Simulation summary

hemimorphite (H2Zn2SiO5) | r2SCAN | formation energy: -1.91 eV per atom; vs expt.: formation enthalpy -3865 kJ/mol for Zn4Si2H4O10 (298.15 K, melt solution calorimetry)
ordered In0.75Ga0.25As0.25Sb0.75 (space group No. 25) | PBEsol | formation energy: -0.10 eV per atom
Fe2Co2Ni (space group I4mm) | MACE-MPA-0 (machine-learned potential) | formation energy: 0.02 eV per atom
ScHfSi (scandium hafnium silicide) (space group No. 194) | PBE (remark: doubtful: it includes the strain energy of another functional's geometry) | formation energy: -0.48 eV per atom
ScInO3 (scandium indium oxide) (space group No. 155) | r2SCAN (remark: doubtful: it includes the strain energy of another functional's geometry) | formation energy: -2.84 eV per atom
Li2CoMnO4 (lithium cobalt manganese oxide) (space group No. 119) | PW91 | formation energy: -1.73 eV per atom
Ba2ZrRuO6 (space group Fm-3m) | MACE-MPA-0 (machine-learned potential) | formation energy: -2.66 eV per atom
Pb2ScTaO6 (lead scandium tantalum oxide) (space group No. 25) | MACE-MPA-0 (machine-learned potential) | formation energy: -2.50 eV per atom